Computed values

Compound & Symmetry & System & measured & Functional & Remark & Result \\
\hline
InGaB2N4 & I-42m & - & - & AFQMC & - & cohesive energy of the solid 4.946 eV/atom \\
Hf3N4 & Fd-3m & - & - & SevenNet-0 (machine-learned potential) & - & ΔH_f -1.72 eV/atom \\
Ta2CB & P-6m2 & - & - & DFT (LDA) & - & mean atomic volume 13.2 Å³/atom \\
tetradymite (Bi2Te2S) & R-3m & shear strain of +3.6% between the [11-20] and [0001] directions & unstrained Bi2Te2S (R-3m): band gap 0.22 eV (polycrystal, from the Seebeck coefficient against temperature) & B3LYP & - & theoretical energy gap 1.14 eV \\
CaCuTeF & P4/nmm & +1.5% biaxial strain in (001), no Poisson relaxation & - & DFT-PBEsol & without LO-TO splitting & highest phonon wavenumber at q = 0 (without LO–TO splitting) 268 cm⁻¹ \\
alpha-thallium & - & - & shear modulus 2.8 GPa (hexagonal), Young's modulus 7.94 GPa (293 K, annealed), C11 40.8 GPa (hexagonal, single crystal, 298 K, adiabatic), C12 36.6 GPa (hexagonal, single crystal, 298 K) & DFT-PBEsol & - & density of states within about 0.2 eV of the Fermi energy 0.409 states/eV per atom; mean Fermi speed 11.65 10⁵ m/s; isotropic shear modulus μ (Hill approximation) 6.32 GPa; Hill Young's modulus E_H 17.91 GPa; elastic constant C11 39.85 GPa; elastic constant C12 34.21 GPa \\
B19 TiPt & Pmma & - & - & DFT (LDA) & - & density of states within about 0.2 eV of the Fermi energy 1.029 states/eV per atom; mean Fermi speed 3.318 10⁵ m/s \\
cubic zinc selenide & - & +3% strain along [001], no Poisson relaxation & unstrained ZnSe (zincblende, F-43m): band gap 2.7 eV (298 K) & evGW0@PBEsol & - & theoretical energy gap 2.33 eV \\
ZrHf2S3Se3 & P3m1 & - & - & optB88-vdW & - & average electron effective mass 0.57 m₀ \\
HfZrN2O & I4mm & at 3 GPa & - & DFT-PBEsol & - & softest optical mode frequency at q = 0 (negative if unstable) 154.9 cm⁻¹; mean κ_lat (T = 300 K) 17.58 W/(m K); Tr(κ_L)/3 at 300 K with zero isotopic mass variance 17.67 W/(m K) \\
cubic perovskite BaMoO3 & Pm-3m & -2% uniaxial strain along [111] & - & HSE12s+SOC & without LO-TO splitting & highest phonon wavenumber at q = 0 (without LO–TO splitting) 565 cm⁻¹ \\
CuGaS2 & P-4m2 & on the lattice of CuGaSe2 & unstrained CuGaS2 (chalcopyrite, I-42d): band gap 2.43 eV (direct) & DFT-HSE06 & - & theoretical energy gap 1.12 eV \\